DFT results

NaIO2F2 (Cmcm), -1.2% biaxial strain in the (010) plane | PBEsol | volume 15.2 Å³ per atom; vs lab value: unstrained NaIO2F2 (Cmcm): volume = 15.43 Å³/atom (293 K, diffraction)
Ba3Sn2RuO9 (P-3m1) | SevenNet-l3i5 (machine-learned potential) | volume 14.4 Å³ per atom
Ti2CN (Pmmn, no. 59), uniaxial strain ε = +0.8% along [100] | MACE-MPA-0 (machine-learned potential) | volume 9.9 Å³ per atom
B2AsSb (P3m1, no. 156), -2.4% isotropic strain within the (0001) plane | PET-OMAD-S (machine-learned potential) | volume 15.1 Å³ per atom
Ba4AuMnO6 (Cmcm) | PBE+U | volume 18.9 Å³ per atom
HfSiC2 (P63mc, no. 186) | PBEsol | volume 13.0 Å³ per atom
CoAuTl3 (P3m1) | LDA | volume 20.6 Å³ per atom
Ba2TiPbO6 (Fm-3m, no. 225) | PBEsol | volume 14.1 Å³ per atom